Computed values

Within HSE06, a tin-on-molybdenum substitution in scheelite-type strontium molybdate(VI) (1 out of 4) is found to have a calculated width of the largest electronic gap close to E_F of 2.340 eV, a calculated energy separation between the highest filled and lowest empty states of 2.131 eV, a total spin moment per cell of 2 μ_B and a largest on-site spin moment of 0.729 μ_B.
A neutral beryllium vacancy defect in beryllium selenide (P4/nmm) (64 atoms per supercell) was studied in M06-SX, where its calculated width of the largest electronic gap close to E_F equals 2.947 eV and its largest on-site spin moment equals 0.215 μ_B. In the lab, undoped BeSe (F-43m) shows a band gap of 4.2 eV.
Within N12, the (11-20) surface of SrMgAg2In2 (P-3m1) (9.4 Å film) is found to have an E_vac − E_F of 3.40 eV.
The (1 1 0) surface of AlRu4Ta3 (P4/mmm) (film 4.3 angstroms in thickness) was studied in r²SCAN, where its electronic density of states near the Fermi level (within about 0.2 eV) equals 0.670 states/eV per atom.
Ba6Mg6In4GaGe (P-62m) was studied in GGA-PBEsol, where its mass density equals 4.674 g/cm^3, its mean NN distance equals 3.204 angstrom, its lattice parameter a equals 8.046 angstrom, its unit cell dimension c equals 9.958 angstrom, its Ga–neighbour distance averaged over the 9 closest atoms equals 3.195 angstrom and its Ge–neighbour distance averaged over the 9 closest atoms equals 3.190 angstrom.
Within HSE06, Ni substituting for Li in Li2CuAsS4 (I-42m) (1 in 8) (remark: doubtful: it includes the strain energy of another functional's geometry) is found to have a ΔE_sub of 1.66 eV.
The (001) surface of Cr4SnS8 (F-43m) (15.0 Å film) was studied in MACE-MPA-0 (machine-learned potential), where its surface energy γ equals 0.27 J m⁻².
Within DD-r²SCANH, a fluorine-on-oxygen substitution (site 2 of 3) in TaRbP2O8 (C2/m) (1 out of 24) (remark: doubtful: a hybrid seldom loses a moment, so this one has probably kept a false state from its start) is found to have a calculated width of the largest electronic gap close to E_F of 5.709 eV, a calculated energy separation between the highest filled and lowest empty states of 0.000 eV, a total spin moment per cell of 0.000 μ_B and a largest on-site spin moment of 0.219 μ_B.
A cadmium-on-copper substitution (site 1 of 2) in Cu2SbTe3 (Cc) (1 out of 12) was studied in r²SCAN, where its electronic density of states near the Fermi level (within about 0.4 eV) equals 0.455 states/eV per atom.
A germanium-on-molybdenum substitution (site 1 of 2) in molybdenum mononitride (P63/mmc) (1 out of 16) was studied in GGA-PBEsol, where its ΔE_sub equals 3.05 eV.
Hg substituting for Tl in SrTl2O2 (R-3m) (1 in 14) was studied in rVV10, where its total spin moment per cell equals 1 μ_B and its largest on-site spin moment equals 0.176 μ_B.
A gold-on-manganese substitution in tau-manganese aluminum (1 out of 16) was studied in GGA-PBEsol, where its electronic density of states near the Fermi level (within about 0.4 eV) equals 0.591 states/eV per atom, its near-E_F spin polarization equals -41.50 % and its largest on-site spin moment equals 2.305 μ_B.
Neutral zinc on the silver site (14-fold site) in Zn4Ag8Sc (C2/m) (26 atoms per supercell) was studied in BLYP, where its electronic density of states near the Fermi level (within about 0.4 eV) equals 0.454 states/eV per atom.
A (10-10) film of La2Ir (about 11 Å thick, with Ce for the outermost La) was studied in PBEsol+SOC, where its electronic density of states near the Fermi level (within about 0.2 eV) equals 2.674 states/eV per atom, its largest on-site spin moment equals 0.788 μ_B and its maximum absolute m_orb over all atomic sites equals 1.032 μ_B.
Within SCAN+rVV10, ZnHgCdSe3 (Cm) (remark: doubtful: it includes the strain energy of another functional's geometry) is found to have a heat of formation of -0.52 eV per atom.
Ba2GeTe5 (Cm) was studied in vdW-DF, where its electronic density of states near the Fermi level (within about 0.4 eV) equals 0.141 states/eV per atom.
The (1 0 0) surface of Ga2AgPt2 (P4/mbm) (film 3.7 angstroms in thickness) was studied in TASK, where its E_vac − E_F equals 4.63 eV.
A molybdenum-on-tantalum substitution in RuTaK2O6 (Fm-3m) (1 out of 4) was studied in r²SCAN (remark: not the ground state; doubtful), where its ΔE_sub equals 2.67 eV.
The (0001) surface of hexagonal YH3O3 (P63/m) (8.7 Å film) was studied in HSE06, where its calculated smallest direct gap equals 5.479 eV.
Within MS-PBEl, Cu2Sb-type manganese aluminum germanide is found to have an electronic density of states near the Fermi level (within about 0.4 eV) of 0.306 states/eV per atom, a near-E_F spin polarization of 19.47 % and a largest on-site spin moment of 2.213 μ_B. In experiments on it, the ordered moment is 1.4 μB (powder, for Mn, neutron diffraction).
Within HSE06, a nanosheet of PtSn2Se6 (C2/m) (1L) (remark: doubtful: this k-mesh is coarse for a metal) is found to have a valence band maximum below the vacuum level of 6.21 eV.
Within PET-MAD-S 1.6+D3(BJ) (machine-learned potential), alpha-zirconium nitride iodide (Pmmn) is found to have a volume of 24.1 Å3/atom.
In4AuBa2Ge3 (P-4m2) was studied in r²SCAN, where its electronic density of states near the Fermi level (within about 0.4 eV) equals 0.361 states/eV per atom.
The (10-10) surface of GaV2C (P63/mmc) (film 7.5 angstroms in thickness) was studied in HISS, where its calculated bandgap equals 0.00 eV.
Within GGA-PBEsol, a neutral manganese vacancy defect (site 2 of 2) in manganese silicon telluride (P-31c) (44 atoms per supercell) (remark: not the ground state; doubtful: the moment doesn't fit the electron count, so bands are partly filled on this k-mesh) is found to have an electronic density of states near the Fermi level (within about 0.4 eV) of 0.565 states/eV per atom, a near-E_F spin polarization of -7.06 %, a total spin moment per cell of 45.45 μ_B and a largest on-site spin moment of 4.044 μ_B.
Within LDA, a neutral oxygen vacancy defect (6-fold site) in CuMgO2 (Cmme) (32 atoms per supercell) is found to have an electronic density of states near the Fermi level (within about 0.4 eV) of 0.267 states/eV per atom.
A (110)-oriented film of LaMg8 (slab thickness ca. 14 Å, Miller indices {100} in the underlying cubic lattice, Ca substitution at the outermost Mg positions) was studied in HSE03+SOC, where its electronic density of states near the Fermi level (within about 0.2 eV) equals 0.713 states/eV per atom.
Within EAM (force field), the (11-20) surface of Cu2AgCo3 (P3m1) (film 7.7 angstroms in thickness) is found to have a surface energy γ of 1.61 J m⁻².
Within rev-vdW-DF2, neutral gallium on the nickel site in GaNiFe2 (F-43m) (32 atoms per supercell) is found to have an electronic density of states near the Fermi level (within about 0.4 eV) of 0.708 states/eV per atom, a near-E_F spin polarization of -28.40 %, a total spin moment per cell of 36.88 μ_B and a largest on-site spin moment of 2.556 μ_B.
IrPtSi (P4/nmm) was studied in LDA, where its calculated bandgap equals 0.00 eV.
In2PSb (P-1) was studied in HSE06, where its electronic density of states near the Fermi level (within about 0.4 eV) equals 0.251 states/eV per atom.
Within r²SCAN, Sn substituting for Nb in Ca2Nb2O7 (Fd-3m) (1 in 8) is found to have a total spin moment per cell of 1 μ_B and a largest on-site spin moment of 0.248 μ_B.